Simulation summary

formula; symmetry; functional; result; observed
PdSnS; P213, #198; r²SCAN+rVV10; average volume per atom 19 Å3/atom; -
Cr4TaN5; P-6m2, #187; r²SCAN; "electron density-of-states effective mass 2.37 m_e; electron effective mass in the lightest direction 0.65 m_e; effective electron mass m_n* in the direction of largest mass 3.26 m_e; energy separation to the next conduction band at the CBM 0.02 eV; density of states effective mass of holes m_dh 0.50 m_e; hole effective mass in the lightest direction 0.26 m_e"; -
delta-Sb2Te; -; r²SCAN+rVV10; "density 6.46 g/cm³; formation energy with respect to competing phases 5 meV per atom; crystal binding energy relative to isolated atoms 2.77 eV atom⁻¹; N(E_F) 0.05 per eV per atom"; -
K3NaH4; Pm-3m, #221; HSE06+D3; theoretical energy gap 3.2 eV; -
KLuSe2; R-3m, #166; HSE; theoretical energy gap 2.8 eV; -
WOF2; C2/m; r²SCAN+rVV10; "density 8.10 g/cm³; formation energy with respect to competing phases 157 meV per atom; crystal binding energy relative to isolated atoms 5.61 eV atom⁻¹; N(E_F) 0.24 per eV per atom"; -
LiPdH3; Pm-3m, #221; GGA-PBEsol; average volume per atom 8 Å3/atom; -
CsAlO2; Immm, #71; r²SCAN; theoretical energy gap 4.5 eV; -
CaZnB2; R3m, #160; r²SCAN; theoretical energy gap 0.0 eV; -
CaZn2; Imma, #74; GGA-PBEsol; "electron-phonon resistivity at room temperature along the direction of highest conductivity 17.82 micro-ohm cm; resistivity anisotropy ρ_max/ρ_min 1.33; phonon contribution to the electrical resistivity at 77 K (Ziman formula) 3.76 micro-ohm cm; phonon-limited TCR at room temperature 0.35 % per K; electron momentum relaxation time at room temperature (Drude model) 11.2 fs; PBEsol plasma energy 4.59 eV"; -
NbV2; Fd-3m, #227; r²SCAN; B_0 194 GPa; -
Cs2ScGaI6; R-3, #148; r²SCAN+rVV10; net magnetization 0.0 μB per atom; -
RbKTe; P4/nmm, #129; r²SCAN; ε_∞ (r2SCAN) 3.57; -
Cs4CaMg3F12; R-3m, #166; r²SCAN; theoretical lowest direct bandgap 7.98 eV; -
HfSiSe; P4/nmm; r²SCAN+rVV10; formation energy from the elements -1.1 eV atom⁻¹; -
K3VO4; P213; r²SCAN+rVV10; average volume per atom 17 Å3/atom; K3VO4 (I-42m): volume = 17.82 Å³/atom (diffraction)